DFT results

Q: What does PET-MAD-S 1.6+D3(BJ) (machine-learned potential) give for an ultrathin sheet of indium tribromide (C2/m) (2 monolayers)?
A: The energy of cleavage is 0.22 J m-2.

Task: estimate the PET-OMat-S+D3(BJ) (machine-learned potential) result for a neutral Se vacancy (next to 1 Mo and 2 W) in W2MoS4Se2 (Cm) (27-atom cell, from the pure elements).
Answer: defect formation enthalpy ΔHf 2.96 eV

Q: What does AM05 give for K on the Ba site (9-fold site) in Ba4Ti2PtO10 (Cmce) (1/8 substitution) (remark: doubtful: the moment doesn't fit the electron count, so bands are partly filled on this k-mesh)?
A: The calculated largest gap near EF is 2.064 eV and the calculated energy gap between occupied and unoccupied states is 0.000 eV.

Q: What does PET-OMAD-S (machine-learned potential) give for the (11-20) surface of ZrSiC2 (P63mc) (6.6 Å film) (remark: doubtful: the cells may differ in a second way, such as a distortion that only some of them made, so their differences needn't come from the stated change)?
A: The surface energy σ is 1.22 J m-2.

Task: estimate the DFT (PBE) result for a neutral Te-site vacancy in PtTe (R-3m) (28-atom simulation cell, Pt-rich chemical potentials) (remark: doubtful: it includes the strain energy of another functional's geometry).
Answer: defect formation enthalpy ΔHf 1.42 eV

Q: What does MACE-MPA-0 (machine-learned potential) give for B8AsP3Sb4 (I-4m2)?
A: The shear modulus (VRH average) is 48.85 GPa, the E_Hill is 130.4 GPa, the highest Γ-point phonon frequency of the simulation cell is 506.6 cm-1, the ΔH_mix relative to B2AsSb (P-4m2) and B2PSb (P-4m2) is -2.518 meV per atom, the VRH Poisson's ratio is 0.335 and the calculated Vickers hardness (empirical relation) is 7.376 GPa.

Task: estimate the HSEsol result for an ultrathin sheet of ordered W0.5Mo0.5Se2 (Pmma) (2 monolayers).
Answer: calculated minimum direct energy gap 1.877 eV
When bulk W0.5Mo0.5Se2 (alloy, P63/mmc) is measured, the smallest direct gap is 1.56 eV (optical absorption at room temperature).

Q: What does HSE06@PBE give for the (010) surface of AlInGa4P4As2 (Cm) (17.8 Å film)?
A: The E_vac − E_VBM is 5.55 eV.

Q: What does DFT (PBEsol) give for the (100) face of ordered Hf0.5Zr0.5O2 (C2/m) (d_slab = 5.9 Å) (remark: doubtful: the cells may differ in a second way, such as a distortion that only some of them made, so their differences needn't come from the stated change)?
A: The E_vac − E_VBM is 6.64 eV.

Q: What does PBE+D3(BJ) give for a sheet of SnZnSe2 (R3m) (1 layer)?
A: The calculated band gap is 1.32 eV.

Task: estimate the rev-vdW-DF2 result for an ultrathin sheet of Cd3Br4Cl2 (P-1) (layer count 1).
Answer: CBM depth below vacuum 4.22 eV

Task: estimate the DFT (PBEsol) result for Mg2ZnO3 (Immm) (remark: doubtful: it includes the strain energy of another functional's geometry).
Answer: heat of formation -2.34 eV/atom

Task: estimate the r2SCANh result for Ge on the B site (site 2 of 2) in Al2BAs3 (P3m1) (1/6 substitution).
Answer: largest local magnetic moment (spin contribution) 0.120 μ_B

Task: estimate the r2SCAN+D3(BJ) result for ordered Sb2Se2.5S0.5 (Pmn2_1).
Answer: hole conductivity effective mass (directional harmonic mean) 0.867 m₀

Q: What does r2SCAN meta-GGA give for the (100) face of epsilon-Cu3Sn (Pmmn) (d_slab = 6.4 Å)?
A: The density of states within about 0.2 eV of the Fermi energy is 0.373 states/eV per atom.

Q: What does DFT (PBE) give for Si on the P site in ordered TaAs0.5P0.5 (Imm2) (-1% equibiaxial strain parallel to (001), a {001} plane of the underlying tetragonal lattice, Si doping level 11.1%)?
A: The density of states within about 0.4 eV of the Fermi energy is 0.221 states/eV per atom.

Q: What does DFT (PBE) give for Mo6IrNi (Pm-3)?
A: The mean atomic volume is 15.1 Å³ per atom.

Task: estimate the DFT (PBEsol) result for NiAs-type IrSn (P6_3/mmc).
Answer: mean atomic volume 19.2 Å³ per atom
Experimentally, it has a volume of 19.05 Å³/atom (diffraction).

Q: What does DFT (PBEsol) give for a neutral F vacancy (site 3 of 4) in Mg3CdF8 (P2/m) (24-atom cell, from the pure elements) (remark: doubtful)?
A: The defect formation enthalpy ΔHf is 4.79 eV.

Task: estimate the DFT (PBE) result for AlIn5N3P3 (P31m).
Answer: mean atomic volume 19.8 Å³ per atom

Q: What does DFT (PBEsol) give for In2Ga2AsSc3N8 (Pm)?
A: The density of states within about 0.4 eV of the Fermi energy is 0.050 states/eV per atom.

Q: What does DFT (PBEsol) give for a neutral Zr-on-Ti antisite in ZrTi2N3 (P-3m1) (24-atom cell)?
A: The density of states within about 0.4 eV of the Fermi energy is 0.357 states/eV per atom.

Q: What does WC give for CuSeS (Pca21)?
A: The density of states within about 0.4 eV of the Fermi energy is 0.559 states/eV per atom.

Task: estimate the PBE+U result for the (11-20) surface of CuZnO2 (P3m1) (6.4 Å film) (remark: doubtful: it includes the strain energy of another functional's geometry).
Answer: surface energy σ 0.88 J m-2

Q: What does DFT (PBEsol) give for Au substituting for Cd (site 3 of 3) in Th8Cd3Cu (P422) (1 in 6)?
A: The density of states within about 0.4 eV of the Fermi energy is 1.222 states/eV per atom.

Q: What does DFT (PBEsol) give for diopside (calcium magnesium disilicate)?
A: The unit-cell parameter a is 9.776 Å, the b is 8.898 Å and the unit-cell parameter c is 5.266 Å.
Measurements on it find a = 9.747, b = 8.932, c = 5.249 Å (powder XRD, on the paper's own axes).

Task: estimate the PBEsol+U result for a neutral W-site vacancy in ReO3-type tungstia (32-atom host supercell).
Answer: calculated energy gap between occupied and unoccupied states 0.000 eV

Q: What does PBE+D4 give for the (11-20) surface of BaMg2P2 (P-3m1) (6.6 Å film)?
A: The CBM depth below vacuum is 3.12 eV.

Q: What does DFT-LDA give for the (11-20) face of Ni2AuAlSb2 (R3m) (d_slab = 6.2 Å)?
A: The calculated band gap is 0.00 eV.

Task: estimate the DFT-LDA result for a neutral Si-site vacancy in ordered Ge0.75Si0.25 (P6_3mc) (32-atom host supercell).
Answer: mean outward relaxation of the nearest neighbours around the defect -0.298 Å and maximum host-atom displacement 0.675 Å

Task: estimate the rVV10 result for Bi on the Te site (site 2 of 4) in WTiMo2Te8 (Cm) (1/16 substitution).
Answer: unit-cell parameter a 7.246 Å, b 28.66 Å, unit-cell parameter c 3.584 Å, average bond length at the dopant site (3 nearest neighbors) 3.014 Å and volumetric strain based on volume per atom 0.226 %

Task: estimate the DFT (PBEsol) result for Na4SrCaV8O24 (P422).
Answer: ΔH_mix relative to Na2SrV4O12 (P4/nbm) and Na2CaV4O12 (P4/nbm) 0.808 meV per atom